Simulation summary

Q: What does DFT-PBEsol give for rhombohedral PtNi$_2$Si$_3$ in R3m?
A: The volume is 13.5 Å³/atom.

Q: What does DFT-HSE06 give for Cu2ZnSiTe2Se2 in P1?
A: The volume is 24.0 Å³/atom.

Q: What does PET-OMat-S (machine-learned potential) give for orthorhombic Li$_2$TlCl$_3$ in Immm?
A: The volume is 23.2 Å³/atom.

Task: estimate the PET-OMat-S (machine-learned potential) result for MAX-phase Ti$_2$GaN.
Answer: volume 13.2 Å³/atom

Task: estimate the vdW-DF2 result for tetragonal IrPt$_4$ in I4/m.
Answer: volume 17.0 Å³/atom

Task: estimate the rigid-ion Morse (force field) result for orthorhombic Ca$_2$ZnO$_3$ in Cmc2$_1$.
Answer: volume 14.8 Å³/atom

Task: estimate the DFT-PBEsol result for LaNiAu2 in Cmcm.
Answer: volume 19.1 Å³/atom

Task: estimate the DFT-r2SCAN result for CaRhAsF in P4/nmm.
Answer: volume 16.6 Å³/atom

Task: estimate the SevenNet-0 (machine-learned potential) result for monoclinic Sr$_2$ScBiO$_6$ in P2$_1$/c.
Answer: volume 14.4 Å³/atom

Task: estimate the Stillinger-Weber (force field) result for monoclinic Cd$_4$HgS$_2$Se$_3$ in Cm.
Answer: volume 26.6 Å³/atom

Task: estimate the DFT-r2SCAN result for β-niobium subcarbide.
Answer: volume 14.0 Å³/atom

Task: estimate the DFT-HSE06 result for monoclinic CdSbTe$_2$Cl in C2/m.
Answer: volume 32.3 Å³/atom

Q: What does MACE-MPA-0 (machine-learned potential) give for monoclinic CdNb$_2$O$_6$ (cadmium metaniobate) in C2/m?
A: The volume is 14.0 Å³/atom.

Task: estimate the DFT-r2SCAN result for Ta5MoPt10 in Immm.
Answer: volume 15.8 Å³/atom

Task: estimate the DFT-PBEsol result for tetragonal BaMgRu$_2$O$_8$ in I$\bar{4}$.
Answer: volume 13.5 Å³/atom

Q: What does EAM (force field) give for rhombohedral Co$_4$PtNi$_3$ in R3m?
A: The volume is 11.5 Å³/atom.

Task: estimate the DFT-PBEsol result for monoclinic BaAu$_4$As$_2$ in C2/m.
Answer: volume 23.2 Å³/atom

Task: estimate the r2SCAN+rVV10 result for tetragonal MgRh$_2$Ni in I$\bar{4}$m2.
Answer: volume 13.3 Å³/atom

Task: estimate the DFT-r2SCAN result for Nb2V2CN3 in P3m1.
Answer: volume 9.7 Å³/atom

Q: What does DFT-r2SCAN give for orthorhombic ordered Ba$_{0.5}$Sr$_{0.5}$Au$_2$ in Immm?
A: The volume is 26.9 Å³/atom.

Task: estimate the DFT-PBEsol result for In3AsSSe2 in Pmn21.
Answer: volume 28.3 Å³/atom

Task: estimate the DFT-PBEsol result for monoclinic Tl$_4$Cr$_2$F$_2$I$_3$Cl$_3$ in C2.
Answer: volume 27.0 Å³/atom

Q: What does DFT-PBEsol give for trigonal WAlN$_2$ in P3m1?
A: The volume is 11.1 Å³/atom.

Q: What does rev-vdW-DF2 give for triclinic TaTe$_4$I in P$\bar{1}$?
A: The volume is 32.3 Å³/atom.

Q: What does DFT-PBEsol give for tetragonal Nb$_2$MoGa$_2$ in P4/mbm?
A: The volume is 15.8 Å³/atom.

Q: What does PET-OMAD-S (machine-learned potential) give for rhombohedral Ba$_3$W$_2$O$_9$ in R$\bar{3}$c?
A: The volume is 14.6 Å³/atom.
In experiments on it, the volume is 14.80 Å³/atom (diffraction).

Q: What does DFT-PBEsol give for orthorhombic SrScCuTe$_3$ in Cmcm?
A: The volume is 26.7 Å³/atom.

Q: What does DFT-PBEsol give for Ti4CN2 in P1?
A: The volume is 10.8 Å³/atom.

Q: What does PET-OMAD-S (machine-learned potential) give for orthorhombic Ti$_4$NbN$_5$ in Fmmm?
A: The volume is 9.6 Å³/atom.

Task: estimate the r2SCAN+D3(BJ) result for monoclinic Hf$_2$TaS$_5$Te in Cm.
Answer: volume 22.9 Å³/atom

Q: What does MACE-MPA-0 (machine-learned potential) give for Ti3Co2IrRh3Al3 in Imm2 (remark: doubtful: it relaxed to a cell whose proportions differ from the given one's by over 8%)?
A: The volume is 13.7 Å³/atom.

Task: estimate the DFT-PBEsol result for monoclinic Sc$_4$Rh$_2$CoNi in C2/m.
Answer: volume 15.6 Å³/atom